{"formula": "Sr2CuAu4Sn3", "sg": "P-4m2", "xc": "r2SCAN", "field gradient Vzz (Sr) [×10²¹ V/m²]": -0.45, "field gradient's asymmetry (Sr)": 0.09, "quadrupole coupling size (Sr) [MHz]": 3.34, "highest NQR line (Sr) [MHz]": 0.556, "field gradient Vzz (Cu) [×10²¹ V/m²]": 2.86, "field gradient's asymmetry (Cu)": 0.00}
{"formula": "Sr2AuZnN", "sg": "#11", "xc": "r2SCAN", "colour CIELAB (L*)": 61, "colour CIELAB (a*)": 1, "colour CIELAB (b*)": -1, "colour CIELAB (C*)": 2}
{"formula": "CuHgSI", "sg": "#33", "xc": "r2SCAN+rVV10", "volume [Å³/atom]": 25.8, "observed": "volume = 26.18 Å³/atom (diffraction)"}
{"formula": "GdHoO2Se", "sg": "#156", "case": "gadolinium-155 Mössbauer spectra", "xc": "r2SCAN", "isomer shift against a source in SmPd3 (Gd) [mm/s]": 0.51, "quadrupole coupling (Gd) [mm/s]": -0.25, "field gradient Vzz (Gd) [×10²¹ V/m²]": -0.58, "field gradient's asymmetry (Gd)": 0.02}
{"formula": "β-K2SO4-type cesium selenate", "xc": "r2SCAN", "mean electron effective mass [m_e]": 0.54}
{"formula": "CoRh3Ga2", "sg": "#123", "xc": "r2SCAN", "net magnetic moment [μB/atom]": 0.50}
{"formula": "KTl2PuF6", "sg": "#2", "xc": "r2SCAN+U", "energy above hull [meV/atom]": 75, "density [g/cm³]": 6.51}
{"formula": "C4H16In2N2Sb2Se7", "sg": "#15", "xc": "r2SCAN+rVV10", "quadrupole coupling size (In) [MHz]": 75.4, "highest NQR line (In) [MHz]": 12.0, "field gradient Vzz (Sb) [×10²¹ V/m²]": -22.0, "field gradient's asymmetry (Sb)": 0.07, "quadrupole coupling size (Sb) [MHz]": 289, "highest NQR line (Sb) [MHz]": 86.5}
{"formula": "LiCa2YSe4", "sg": "P2/m", "xc": "r2SCAN + spin-orbit coupling", "valence split off energy [eV]": 0.39, "valence spin splitting [meV]": 0.00, "valence spin splitting coefficient α [eV Å]": 0.00, "conduction spin splitting [meV]": 0.00, "conduction spin splitting coefficient α [eV Å]": 0.00}
{"formula": "Ba5Sr7Ca", "sg": "#12", "xc": "r2SCAN", "nearest neighbours (Ba–Sr) [Å]": 4.12, "nearest neighbours (Sr–Sr) [Å]": 4.18, "nearest neighbours (Sr–Ca) [Å]": 4.24, "nearest neighbours (Ba–Ba) [Å]": 4.27}
{"formula": "SrAu3Bi3", "sg": "P63/m", "xc": "r2SCAN+rVV10", "unscreened plasma energy of free electrons [eV]": 1.67, "least unscreened plasma energy over polarisations [eV]": 1.42, "lowest plasmon [eV]": 10.98, "sunlight absorbed by an opaque piece [%]": 42, "daylight through a 10 nm film [%]": 20, "width of hyperbolic range [eV]": 0.00}
{"formula": "K3Pu3SnS8", "sg": "R-3m", "xc": "r2SCAN+rVV10", "nearest neighbours (Sn–S) [Å]": 2.65, "nearest neighbours (Pu–S) [Å]": 2.78, "nearest neighbours (K–S) [Å]": 3.18}
{"formula": "Ca2Au2In3Ga", "sg": "#8", "xc": "r2SCAN", "states at the Fermi level [per eV per atom]": 0.27}
{"formula": "Y2Pd2Sn", "sg": "#65", "xc": "r2SCAN", "remark": "metallic, and in good metals electrons carry most of the heat", "bulk over shear modulus": 2.83, "longitudinal sound speed [km/s]": 4.17, "transverse sound speed [km/s]": 2.05, "mean sound speed [km/s]": 2.30, "Debye temperature [K]": 243, "minimum lattice thermal conductivity [W/(m K)]": 0.58}
{"formula": "Mg8RuAg2", "sg": "#71", "xc": "r2SCAN", "plasma frequency [eV]": 4.42, "rms Fermi velocity [×10⁵ m/s]": 6.65, "resistivity times mean free path [×10⁻¹⁶ Ω m²]": 17.4, "lowest plasma frequency [eV]": 2.99, "highest plasma frequency [eV]": 5.18, "resistivity times mean free path along best axis [×10⁻¹⁶ Ω m²]": 12.6}
{"formula": "Sc4Ni3Au", "sg": "#166", "xc": "r2SCAN", "mean Bader charge (Sc) [e]": 1.53, "mean Bader charge (Ni) [e]": -1.42, "mean Bader charge (Au) [e]": -1.87}